| compound | space group | case | experiment | functional | volume [Å³/atom] |
|---|---|---|---|---|---|
| BaPbTi2O6 | I4mm | - | - | SevenNet-0 (machine-learned potential) | 14.5 |
| LiPdGaF6 | P-31c | - | - | PET-MAD-S 1.6 (machine-learned potential) | 11.3 |
| TiPtS2Se2 | P-3m1 | +3% biaxial strain in the (0001) plane | - | rev-vdW-DF2 | 20.9 |
| HfMoN2 | P4/mmm | - | - | SevenNet-0 (machine-learned potential) | 11.0 |
| Hf2MoN3 | Immm | at 12 GPa | - | DFT-PBE | 10.8 |
| tantalum monoarsenide | P63mc | - | - | rev-vdW-DF2 | 18.7 |
| Ta4Nb2N3 | C2/m | - | - | MACE-MPA-0 (machine-learned potential) | 13.7 |
| Co9Mn5 | P3m1 | - | - | DFT-PBEsol | 10.1 |
| ordered In0.25Ga0.75P | P3m1 | - | - | DFT-r2SCAN | 21.6 |
| ordered Ge0.5Si5.5C | R3m | (0001) in-plane biaxial strain of -2.4% | - | PET-OMat-S (machine-learned potential) | 16.9 |
| L12-ordered Cu3Ag | - | (001) in-plane biaxial strain of +2% | - | TPSS | 13.0 |
| 4H-carborundum | P63mc | (0001) in-plane biaxial strain of -1.2% | unstrained SiC (R3m): volume 10.35 Å³/atom (diffraction) | DFT-r2SCAN | 10.2 |
| Mg3SeTe2 | Imm2 | - | - | DFT (LDA) | 29.7 |
| MgSnO2 | Pm | - | - | SevenNet-0 (machine-learned potential) | 15.9 |
| TaNbVC2 | R3m | uniaxial strain ∥ [0001]: +2.25% | - | PET-OMAD-S (machine-learned potential) | 11.8 |
| BaCuTiO4 | I4mm | at 8 GPa | - | DFT-PBEsol | 11.9 |